## TaTe4 [P4/mcc]
CHGNet 0.3.0 (machine-learned potential) results
remark: doubtful: it relaxed to a cell whose proportions differ from the given one's by over 8%
V/N: 30 Å³ per atom
measured: TaTe4 (P4cc): volume = 28.89 Å³/atom (diffraction)

## AgCuIn4 [I422]
DFT (r2SCAN) results
V/N: 21 Å³ per atom

## MnFeGa2F10 [C2/m]
DFT-PBEsol results
V/N: 13 Å³ per atom

## Mg3Al2Si3N8 [Pm]
DFT-PBEsol results
V/N: 11 Å³ per atom

## η2-AlCu [C2/m]
SevenNet-0 (machine-learned potential) results
V/N: 14 Å³ per atom
measured: volume = 14.03 Å³/atom (diffraction)

## CrFeTe2 [P-3m1]
SevenNet-l3i5 (machine-learned potential) results
V/N: 20 Å³ per atom

## AgAl3 [P2/c]
EAM (force field) results
V/N: 17 Å³ per atom

## GeSi3 [C2/m]
PET-MAD-S 1.6 (machine-learned potential) results
V/N: 21 Å³ per atom